Crystal  Symmetry  System  Theory  Remark  Result  measured
cubic WAl12  Im-3, No. 204  -  PBE  -  cell volume per atom 16.8 Å^3/atom  -
SnSb2Se2Te2  -  sheet  PBE  -  calculated minimum direct energy gap 0.453 eV  -
Ga3AlO6  R3  -1.2% uniaxial strain along [1-100]  MACE-MPA-0+D3(BJ) (machine-learned potential)  -  strain energy per atom 1.326 meV per atom; applied uniaxial stress (σ > 0 for tension) -3.753 GPa  -
orthorhombic ZrTiH2  Pmmm, No. 47  +2% axial strain in the [010] direction  AM05  -  cell volume per atom 11.3 Å^3/atom  -
2H-MoTe2  P63/mmc  +3% biaxial strain in the (0001) plane  LDA  -  strain energy per atom 21.77 meV per atom; average in-plane stress (tensile positive) 4.502 GPa  -
AgInSeTe  I212121  -  PBE  -  longest Te–neighbour distance in the first coordination sphere 2.830 angstrom  -
tetragonal TiSnS4  I-4, No. 82  +1.5% axial strain in the [001] direction  LDA  -  cell volume per atom 23.6 Å^3/atom  -
tetragonal Sc2InN3  P4/mmm, No. 123  +3% axial strain in the [001] direction  MACE-MPA-0 (machine-learned potential)  -  lowest ω_opt(Γ) (< 0 if imaginary) 85.39 cm-1  -
orthorhombic Hf2GeSiO8  Imm2, No. 44  -  r2SCAN  -  calculated minimum direct energy gap 3.156 eV  -
Au  Im-3m  -  PBE  doubtful  DOS within ~0.2 eV of EF 0.287 states/eV per atom; average Fermi velocity 14.04 10⁵ m/s  -
orthorhombic MnFePtNi  Pmmm, No. 47  +3% axial strain in the [100] direction  PBE  -  a 3.768 angstrom; lattice parameter b 3.720 angstrom; c lattice constant 3.754 angstrom; volumetric mass density 11.50 g/cm³; average nearest-neighbor distance ⟨dNN⟩ 2.642 angstrom; shortest Fe–neighbor distance in the first coordination shell 2.642 angstrom  -
tetragonal Ba2FeMoSe6  I4/m, No. 87  at 3 GPa  PBEsol  doubtful  a 6.399 angstrom; c lattice constant 11.39 angstrom; volumetric mass density 6.409 g/cm³; average nearest-neighbor distance ⟨dNN⟩ 2.586 angstrom; shortest Se–neighbor distance in the first coordination shell 2.330 angstrom; longest Se–neighbour distance in the first coordination sphere 2.667 angstrom  -
rhombohedral Be2Zn3Se2Te3  R3m, No. 160  -  PBE  -  bulk modulus B0 52 GPa  -
triclinic YSc2AlN4  P1, No. 1  ordered, space group P1, 50% unlike pairs  rev-vdW-DF2  doubtful: it includes the strain energy of another functional's geometry  ΔEf -1.81 eV atom⁻¹  -
WSSe  -  2D sheet  HSE06  -  calculated minimum direct energy gap 2.237 eV  -
monoclinic K2LiMn3F12  C2/m, No. 12  -  PBE+U  -  ΔEf -2.93 eV atom⁻¹  -
beta-lutetium pyrosilicate  -  +3% (001) biaxial strain, out-of-plane dimension fixed  SCAN  -  calculated minimum direct energy gap 4.902 eV  unstrained Lu2Si2O7 (C2/m): optical gap = 7.15 eV (10 K, exciton peak in synchrotron VUV luminescence excitation)
tetragonal Cu4GeSiO8  I-4, No. 82  -  MACE-MPA-0 (machine-learned potential)  -  G_VRH 21.78 GPa; VRH Young's modulus 61.32 GPa; C11 130.5 GPa; C12 107.6 GPa; C13 101.9 GPa; C33 116.8 GPa  -
tetragonal Al2S2Te  I41md, No. 109  -  SevenNet-0 (machine-learned potential)  -  cell volume per atom 26.5 Å^3/atom  -
CuZr  Cmcm  -3% biaxial strain in the (100) plane  PBEsol  -  cell volume per atom 16.6 Å^3/atom  -
HfWZr2S8  C2/m  -  MACE-MPA-0 (machine-learned potential)  without LO-TO splitting  top zone-centre optical mode 327 cm-1  -
monoclinic SnGe2Si3N8  C2, No. 5  -1.6% (001) biaxial strain  r2SCAN  -  a 9.327 angstrom; lattice parameter b 6.680 angstrom; c lattice constant 6.610 angstrom; volumetric mass density 5.084 g/cm³; average nearest-neighbor distance ⟨dNN⟩ 1.756 angstrom; shortest Sn–neighbor distance in the first coordination shell 1.964 angstrom  -
tetragonal nickel oxide  P42/mmc, No. 131  +2% axial strain in the [100] direction  SevenNet-l3i5 (machine-learned potential)  without LO-TO splitting  top zone-centre optical mode 442 cm-1  unstrained NiO (R-3m): highest zone-centre phonon = 398.6 cm⁻¹ (295 K, infrared reflectivity)
cubic HfIn  Pm-3m, No. 221  -  PBE  without LO-TO splitting  top zone-centre optical mode 140 cm-1  -